At the r2SCAN+rVV10 level, GeTe₃ [Pmm2, orthorhombic] shows a volume of 30 Å^3/atom. At the r²SCAN level, Chevrel-phase YMo₆Se₈ shows a volume of 21 Å^3/atom. At the r²SCAN level, Fe3Pd5 [Cmmm] shows a volume of 14 Å^3/atom. According to r2SCAN+rVV10, Ag2RuBr6 [R-3] has a volume of 26 Å^3/atom. According to r2SCAN+rVV10, InSbSe [Pm, monoclinic] has a volume of 32 Å^3/atom. At the r2SCAN+rVV10 level, TiGeTe4 [P2/m] shows a volume of 28 Å^3/atom. According to r²SCAN, ErPdGa [Pnma, orthorhombic] has a volume of 19 Å^3/atom. At the r2SCAN+rVV10 level, elemental silver (spin polarisation off) shows a volume of 17 Å^3/atom. In experiments on Ag (Fm-3m), the volume is 17.06 Å³/atom (diffraction). According to GGA-PBEsol, Li₂PdAl [F4̄3m, cubic] has a volume of 14 Å^3/atom. As measured, Li2PdAl (F-43m) has a volume of 13.72 Å³/atom (diffraction). At the r2SCAN+rVV10 level, Cd₂CoBr₆ [P3̄1m, trigonal] shows a volume of 27 Å^3/atom. At the r²SCAN level, Lu₂UO₆ [P2/c, monoclinic] shows a volume of 12 Å^3/atom. At the r2SCANh level, Hf₇Ti(CN₂)₁₆ [C2, monoclinic] shows a volume of 16 Å^3/atom. At the r²SCAN level, CuZn2GaTe4 [I-42m] shows a volume of 28 Å^3/atom. At the r2SCAN+rVV10 level, 1T-rhodium ditelluride [P3̄m1, trigonal] shows a volume of 24 Å^3/atom. When RhTe2 (Pa-3) is measured, the volume is 22.27 Å³/atom (diffraction). At the HSE level, Bi₂O₂(SO₄) [C2/c, monoclinic] shows a volume of 13 Å^3/atom. According to HSE, Ho₂SnTe [I4₁/amd, tetragonal] has a volume of 29 Å^3/atom. At the r²SCAN level, AuHg [P6₃/mmc, hexagonal] shows a volume of 23 Å^3/atom. At the r²SCAN level, β-Mn₃Al₉Si shows a volume of 14 Å^3/atom. According to HSE, ZnNiO₂ [R3̄m, rhombohedral] has a volume of 9 Å^3/atom. According to r2SCANh, Sc₁₅In₁₆SbO₄₈ [R3, rhombohedral] has a volume of 12 Å^3/atom. According to GGA-PBEsol, BaOsGa₃ [Pm3̄m, cubic] has a volume of 22 Å^3/atom. According to r²SCAN, DyHfN₂ [R3̄m, rhombohedral] has a volume of 13 Å^3/atom. At the r²SCAN level, SrCu₃Ru₄O₁₂ [Im3̄, cubic] shows a volume of 10 Å^3/atom. According to r²SCAN, Ag₂CdSnSeS₃ [Cm, monoclinic] has a volume of 25 Å^3/atom.